Calculated properties

Formula, Space group, Case, experimental value, Method, Remark, Result
zinc-blende BP, F-43m, "neutral B interstitial, 54-atom cell, B-rich", -, r2SCAN, -, ΔE_f 6.02 eV
LaIrGe3, I4mm, "As substituting for Ge (5-fold site), site fraction 1/15", -, PBE, -, D(E) averaged from about 0.4 eV below to about 0.4 eV above E_F 0.328 states/eV per atom
BiSb(11-20) surface, R3m, film thickness 8.8 Å, -, HSE06, -, E_vac − E_CBM 4.18 eV
orthorhombic NiGe, Pnma, "(001) surface, 8.6 Å film", -, PBEsol, -, D(E) averaged from about 0.2 eV below to about 0.2 eV above E_F 0.486 states/eV per atom
WMo2Ge4Si2(001) surface, C2/m, film thickness 12.5 Å, -, PBEsol, -, workfunction 4.52 eV
CuC2N2S2, -, "Fe substituting for Cu in a sheet, 1 in 5", -, LDA, not the ground state, substitutional energy -1.65 eV
L12 PtNi3, Pm-3m, -, -, PBE, -, D(E) averaged from about 0.4 eV below to about 0.4 eV above E_F 1.533 states/eV per atom; spin polarization ratio near the Fermi energy -53.79 %; maximum spin magnetic moment on a single atom 0.688 μB
TaNb5P6(010) surface, Imm2, film thickness 15.1 Å, -, PBE, -, mean nearest-neighbour distance 2.499 angstrom; extent of the slab's atomic coordinates along the surface normal 13.40 angstrom; separation of the closest pair of atoms 2.397 angstrom
CoGa3, P4_2/mnm, -, "formation enthalpy -117.6 kJ/mol (powder, 298 K, direct synthesis calorimetry)", LDA, doubtful: it includes the strain energy of another functional's geometry, E_form -0.32 eV/atom
Ti2GaC MAX phase, -, "B substituting for C, 25% B-doped", -, vdW-DF-cx, -, D(E) averaged from about 0.4 eV below to about 0.4 eV above E_F 0.462 states/eV per atom
ordered PbS0.5Se0.5(11-20) surface, R-3m, film thickness 4.2 Å, "bulk PbS0.5Se0.5 (alloy, Fm-3m): band gap 0.33 eV (300 K)", PBE, -, computed energy band gap 1.65 eV
ordered Sc0.5Al0.5N, -, "film, in (110) orientation,, t_film ≈ 8 Å, surface ∥ parent {100}_cubic, outermost Sc → Lu", -, HSEsol, -, computed min. direct gap 1.579 eV
1T-TiS2, -, +3% biaxial strain in the (0001) plane, -, GFN1-xTB (tight binding), doubtful: it relaxed to a cell whose proportions differ from the given one's by over 8%, D(E) averaged from about 0.4 eV below to about 0.4 eV above E_F 0.580 states/eV per atom
PbHgS2, R3m, "neutral Hg-on-Pb antisite, 28-atom cell", -, GLLB-SC, -, computed maximum gap around the Fermi energy 1.820 eV; computed energy separation between the highest filled and lowest empty states 1.820 eV
ZrSe2, -, sheet, -, HSE06, -, ionization potential (IP) 6.01 eV
NbSn2(010) surface, Fddd, film thickness 9.9 Å, "bulk NbSn2 (Fddd): band gap 0 eV (a metal, no gap)", LDA, -, computed energy band gap 0.00 eV
PtPdSi, I-4m2, "neutral Si vacancy, cell size N_atoms = 24", -, PBEsol, -, D(E) averaged from about 0.4 eV below to about 0.4 eV above E_F 0.276 states/eV per atom
Zn3Si2GeS9, -, free-standing 2D crystal, -, PBE+D3(BJ), -, computed energy band gap 0.00 eV
ordered CdSe0.5Te0.5, P3m1, -, -, HSE06@PBE, -, computed maximum gap around the Fermi energy 1.017 eV; computed energy separation between the highest filled and lowest empty states 1.017 eV
Hf3SSe5, R3, "free-standing 2D crystal, layer number N = 1", -, rSCAN, -, ionization potential (IP) 6.05 eV
ScAlIn2O6, R3, -, -, PBE, -, alloy formation enthalpy from the R3c parent compounds ScInO3 and AlInO3 6.106 meV atom⁻¹
Ga3PAs2, P3m1, "neutral As interstitial, 36-atom cell, from the pure elements", -, PET-OMat-S (machine-learned potential), -, ΔE_f 3.13 eV
GeTe, -, "film, in (11-20) orientation,, approx. thickness 13 Å, Cd instead of the outermost Ge", -, HSE06, -, ionization potential (IP) 5.02 eV
WO3, P4/nmm, "neutral W vacancy, cell size N_atoms = 32", -, PBE, -, average outward movement of the atoms coordinating the defect site 0.062 angstrom; maximum host-atom displacement Δr_max 0.313 angstrom
ordered ScGa0.5Al0.5O3, Cm, "neutral O vacancy (next to 2 Al and 1 Sc), cell size N_atoms = 30", -, r2SCAN, -, average outward movement of the atoms coordinating the defect site 0.159 angstrom; maximum host-atom displacement Δr_max 0.498 angstrom
ordered Hf1.5Ti1.5N2O3, Amm2, "P substituting for O (next to 1 Hf and 2 Ti), site fraction 1/18", -, r2SCAN+D3(BJ), doubtful: it includes the strain energy of another functional's geometry, substitutional energy 6.53 eV
TiPtSi2, -, "film, in (010) orientation,, ~9 Å thick, indexed on the ordered crystal's axes, outermost Si replaced by Ge", -, PBE, -, workfunction 4.55 eV
Ag3Cd(100) surface, Pnnm, film thickness 10.0 Å, -, optB86b-vdW, -, workfunction 4.58 eV
Al2S3, R-3c, "(10-11) surface, 5.0 Å film", -, PBEsol, -, surface energy 0.61 J/m^2
CdO, Fm-3m, -, -, PBE+D3, doubtful, D(E) averaged from about 0.4 eV below to about 0.4 eV above E_F 0.049 states/eV per atom
ordered Hf0.5Ti0.5Si, P2_1/m, -, -, PBEsol, -, E_form -0.86 eV/atom
PtPdTe4, P2_1/c, -, -, PET-OMAD-S (machine-learned potential), -, V/N 23.8 Å3/atom